Crystal & Symmetry & System & Theory & Remark & Maximum zone-center phonon frequency (no LO-TO splitting) [cm^-1] & observed \\
\hline
WTi2Si6 & C222 & - & PET-OMAD-S (machine-learned potential) & without LO-TO splitting & 397 & - \\
diniobium nitride (Nb$_2$N) & No. 166 & P = 8 GPa & HSE06 & without LO-TO splitting & 578 & - \\
ordered Sr$_{0.25}$Ca$_{0.75}$O & No. 221 & ε$_{biax}$ = +2% in the (001) plane & PBEsol+D3(BJ) & without LO-TO splitting & 425 & - \\
zinc sulfide (ZnS) & No. 160 & ε$_{biax}$ = +1.5% in the (0001) plane & r2SCAN & without LO-TO splitting & 335 & unstrained ZnS (F-43m): highest zone-centre phonon = 278 cm⁻¹ (at 16 K, by Raman scattering) \\
Au$_3$Li & No. 123 & - & HISS & without LO-TO splitting & 372 & - \\
Cd$_2$Hg$_2$S$_3$Se & No. 38 & - & r2SCAN & without LO-TO splitting & 285 & - \\
wurtzite InP & P63mc & +1.5% shear strain between [11-20] and [0001] & r2SCAN & without LO-TO splitting & 332 & unstrained InP (zinc blende, F-43m): highest zone-centre phonon = 305 cm⁻¹ (single crystal, 300 K, Raman scattering) \\
In$_2$Al$_3$As$_3$Bi$_2$ & No. 44 & - & SevenNet-0 (machine-learned potential) & without LO-TO splitting & 306 & - \\